DFT results

Q: What does SevenNet-0 (machine-learned potential) give for triclinic Sn5Si3 (P1, triclinic) (-1.6% biaxial strain in the (001) plane)?
A: The elastic strain energy is 2.585 meV per atom and the average in-plane stress (tensile positive) is -0.934 GPa.

Task: estimate the r2SCAN result for cubic YCd3 (Fm-3m, cubic) (at 3 GPa).
Answer: volume per atom 21.8 Å^3/atom
Measurements on YCd3 (Fm-3m) at ambient pressure find a volume of 25.45 Å³/atom (diffraction).

Q: What does MACE-MPA-0 (machine-learned potential) give for wurtzite MgS?
A: The volume per atom is 23.2 Å^3/atom.
Experimentally, MgS (Fm-3m) has a volume of 17.61 Å³/atom (diffraction).

Q: What does rSCAN give for YNbO4 (P-4m2) (remark: doubtful: it includes the strain energy of another functional's geometry)?
A: The formation energy from the elements is -3.25 eV/atom.

Task: estimate the SevenNet-0 (machine-learned potential) result for tetragonal Pb2HfSnO6 (P4/m, tetragonal).
Answer: single-crystal elastic constant C44 74.90 GPa

Task: estimate the r2SCAN result for monoclinic AgCuAl (C2/m, monoclinic).
Answer: unit-cell edge length a 9.078 Å, unit-cell edge length b 2.859 Å, c lattice constant 7.283 Å, theoretical density 7.544 g/cc, mean NN distance 2.638 Å and lattice parameter β (conventional cell) 112.5 degrees

Task: estimate the PBE result for BiAlPAs (P3m1).
Answer: volume per atom 28.6 Å^3/atom

Q: What does GFN1-xTB (tight binding) give for trigonal In2PAs (P3m1, trigonal)?
A: The volume per atom is 27.3 Å^3/atom.